Computed values

ordered YSc0.5Al0.5N2 (space group R-3m) was studied in rev-vdW-DF2, where its theoretical max. energy gap near EF equals 0.308 eV and its theoretical E_gap (HOMO-LUMO) equals 0.308 eV.

Neutral antisite Ge on the Si sublattice (Ge_{Si}) (site 1 of 2) in ordered MgSn0.25Ge0.25Si0.5N2 (space group P1) (32-atom cell) was studied in PBE0@PBE, where its theoretical max. energy gap near EF equals 4.822 eV and its theoretical E_gap (HOMO-LUMO) equals 4.822 eV.

Within HSE06@PBE, CaH6IrLi (space group F-43m) is found to have a theoretical max. energy gap near EF of 4.743 eV and a theoretical E_gap (HOMO-LUMO) of 4.743 eV.

Within HSE06@PBE, Bi on the Si site (Bi_{Si}) (site 1 of 2) in alpha-N4Si3 (1 in 12) is found to have a theoretical max. energy gap near EF of 2.057 eV, a theoretical E_gap (HOMO-LUMO) of 1.149 eV, a net spin magnetic moment per cell of 1 Bohr magnetons and a maximum spin magnetic moment on a single atom of 0.146 Bohr magnetons. As measured, undoped N4Si3 (P31c) has an optical gap of 5.6 eV (powder, diffuse reflectance edge).